Calculated properties

Cu2InGaS4 (I-42m) was studied in r2SCAN, where its mean electron mass equals 0.13 m_e.
Within HSE06, Hf2NbVO8F2 (Cm) is found to have a volume of 16.9 Å³/atom.
Within PBEsol, Pb3ZnSnS5 (R3m) is found to have a calculated band gap of 0.00 eV.
Within vdW-DF, RuIr3 (Pm-3m) is found to have a volume of 14.8 Å³/atom.
Cd3Zn2Te5 (R3m) was studied in SevenNet-l3i5 (machine-learned potential), where its volume equals 33.6 Å³/atom.
CrCu3 (Pmmn) (in the CrRh3 lattice) was studied in PBEsol, where its mean distance to the nearest neighbour equals 2.592 Å and its mean distance from the Cu site to its 12 nearest neighbours equals 2.633 Å.
Ga3AlN2P2 (Pm) was studied in r2SCAN+D3(BJ), where its onset of strong absorption (10 per μm) equals 2.835 eV, its reflectance at 589 nm equals 26.43 %, its refractive index at 589 nm equals 3.110, its extinction coefficient at 589 nm equals 0.131, its refractive index at 193 nm equals 2.272 and its extinction coefficient at 193 nm equals 2.522.
Within GLLB-SC, Ag2CdZn3Ga2S8 (P1) (+1.5% uniaxial strain along [010]) is found to have a calculated smallest direct gap of 2.836 eV.
Within r2SCAN+D3(BJ), C6H2B2Cl2Se4 (P-1) is found to have a mean electron mass of 1.21 m_e.
NaSrSb (P6_3/mmc) (ε_[1-100] = +1%, uniaxial) was studied in AM05, where its energy relative to the unstrained cell equals 0.157 meV/atom and its uniaxial stress, positive in tension equals 0.178 GPa.
Cd5SSeTe3 (Cm) was studied in PBE0, where its calculated band gap equals 1.81 eV.
Within PBEsol, Sr3Al2O6 (tristrontium aluminate) (I4/mmm) (+2.4% (100) biaxial strain) is found to have a volume of 13.1 Å³/atom.
Within HSEsol, cubic perovskite potassium tantalum oxide (-1% (110) biaxial strain) is found to have a calculated smallest direct gap of 4.032 eV. When unstrained KTaO3 (Pm-3m) is measured, the smallest direct gap is 4.35 eV (single crystal, spectroscopic ellipsometry).
ZrPtSb (Pnma) was studied in HSE06, where its calculated band gap equals 0.00 eV.
Within HSE06+D3(BJ), CTe2 (carbon ditelluride) (Cmce) (at a pressure of 4 GPa) is found to have a calculated band gap of 0.00 eV.
Within PBEsol+DMFT, Li7Ni2 (P-31m) is found to have a largest lasting moment of a d shell in the paramagnet of 0.193 μB, a largest instantaneous moment of a d shell of 0.939 μB and a mass enhancement of the quasiparticles of 1.495.
Within SevenNet-0 (machine-learned potential), SrIr3Al2 (P6/mmm) is found to have a bulk modulus of 115 GPa.
Within GFN1-xTB (tight binding), ZrSnPt3Se10 (P3m1) (+1.6% biaxial strain parallel to (0001), zero out-of-plane strain) (remark: doubtful: it relaxed to a cell whose proportions differ from the given one's by over 8%) is found to have a density of states within about 0.4 eV of the Fermi level of 0.565 states/eV per atom, an energy relative to the unstrained cell of 4.610 meV/atom and a mean in-plane stress, positive in tension of 2.361 GPa.
Within PBEsol, TiFeN (P4/nmm) (remark: without LO-TO splitting) is found to have a top optical phonon of 609 cm-1.
Sr2Cu2CoO2Se2 (I4/mmm) was studied in PBEsol, where its energy of formation equals -1.34 eV/atom.
Nb3MoAl2B2 (P3m1) was studied in PET-OMat-S (machine-learned potential), where its elastic constant C44 equals 124.1 GPa, its Poisson's ratio (Hill average) equals 0.247, its longitudinal speed of sound in a polycrystal equals 6.736 km/s, its transverse speed of sound in a polycrystal equals 3.903 km/s and its elastic Debye temperature equals 522.7 K.
Within HSE06, Ba3V2O3S4 (P6_3) is found to have a volume of 22.5 Å³/atom. Experiment gives it a volume of 22.12 Å³/atom (293 K, diffraction).
Ti2PSb (P6_3/mmc) (ε_[11-20] = +1%, uniaxial) was studied in MVS, where its density of states within about 0.2 eV of the Fermi level equals 0.343 states/eV per atom.
CdSb2 (I4_122) was studied in r2SCAN, where its volume equals 32.1 Å³/atom.
Within WC, Ag2ZnSiSe2Te2 (C2) is found to have a calculated band gap of 0.30 eV.
Within LDA, K2NiF4-type dicalcium germanate (-1.5% (001) biaxial strain) is found to have a hole mass (harmonic mean over directions) of 1.190 m_e, an energy relative to the unstrained cell of 5.226 meV/atom and a mean in-plane stress, positive in tension of -4.904 GPa.
Within AM05, FePt4Ni2Pd (Pm) is found to have a net moment of 0.75 μB/atom.
Within r2SCAN, Ir3PtCu (R3m) (at a pressure of 2.5 GPa) is found to have a density of states within about 0.2 eV of the Fermi level of 1.088 states/eV per atom.
Within SevenNet-0 (machine-learned potential), face-centered cubic metallic rhodium (+2% (110) biaxial strain) is found to have a volume of 14.5 Å³/atom. When unstrained Rh (Fm-3m) is measured, the volume is 13.75 Å³/atom (diffraction).
Within AM05, Sc2SSe2 (C2/m) is found to have a mean electron mass of 0.38 m_e.
α-magnesium pyrovanadate was studied in r2SCAN+D3(BJ)-ATM, where its volume equals 11.6 Å³/atom. In the lab, it shows a volume of 11.74 Å³/atom (diffraction).
Within PBEsol, Mg6Ni8ZnCd (Cmmm) is found to have an energy of formation of -0.13 eV/atom.